Simulation summary

Compound; Space group; Case; experimental value; Theory; Remark; Result
orthorhombic CO2; #62; at 4 gigapascals; CO2 (Pa-3) at ambient pressure: volume 14.82 Å³/atom (150 K, diffraction); r²SCAN+D3(BJ); -; volume 11.3 Å³ per atom
trigonal BNiTi; #164; -; -; MACE-MPA-0 (machine-learned potential); -; bulk modulus 182 GPa
monoclinic BePbSe3Sn; #11; -; -; SevenNet-0 (machine-learned potential); -; bulk modulus 27 GPa
rhombohedral C2MgN4Sn; #166; -; -; PET-OMat-S (machine-learned potential); without LO-TO splitting; highest zone-center phonon 2196 cm⁻¹
LiNbO3-type ZnGeO3; R3c; -2.4% biaxial strain in the (11-20) plane; -; DFT (PBEsol); -; "median energy of the optical transitions 9.269 eV; energy relative to the unstrained cell 14.15 meV/atom; mean in-plane stress, positive in tension -9.961 GPa"
VFe2Sn3; Cmmm; -; -; PET-OMat-S (machine-learned potential); -; lowest optical phonon at the zone centre (negative if imaginary) 77.53 cm⁻¹
orthorhombic Ag4MgTi; #65; uniaxial strain ε = +0.75% along [100]; -; DFT (r2SCAN); -; "longest distance from Ag to its first shell of neighbours 2.969 Å; mean transverse strain -0.157 %"
monoclinic C4HfTaV2; #12; -; -; DFT (PBEsol); -; volume 10.2 Å³ per atom
trigonal GeInTe3; #162; -0.5% (0001) biaxial strain; -; rev-vdW-DF2; -; "energy relative to the unstrained cell 0.447 meV/atom; mean in-plane stress, positive in tension -0.417 GPa"
tetragonal FK3O4Se; #140; -; -; DFT (r2SCAN); -; formation energy -1.88 eV per atom
cubic Fe4GaIn3Mn8; #221; -; -; AM05; -; "density of states within about 0.4 eV of the Fermi level 0.991 states/eV per atom; spin polarisation near the Fermi level 14.79 %; largest spin moment on one atom 2.718 μB"
hexagonal C6Fe2Y; #191; lattice fixed to that of YFe2O6; -; DFT (PBEsol); -; "density of states within about 0.2 eV of the Fermi level 0.625 states/eV per atom; spin polarisation near the Fermi level -22.64 %; largest spin moment on one atom 1.885 μB"
orthorhombic HgMgTe2; #38; -; -; DFT (r2SCAN); -; formation energy -0.61 eV per atom
Zn2Mg2SSe3; P3m1; -; -; hybrid DFT (HSE06); -; computed smallest direct gap 2.910 eV
cubic AsF6K2Rb; #225; -; -; hybrid DFT (HSE06); -; computed band gap 5.00 eV
orthorhombic Ag2S2SnTe; #36; -; -; hybrid DFT (HSE06); -; computed band gap 1.22 eV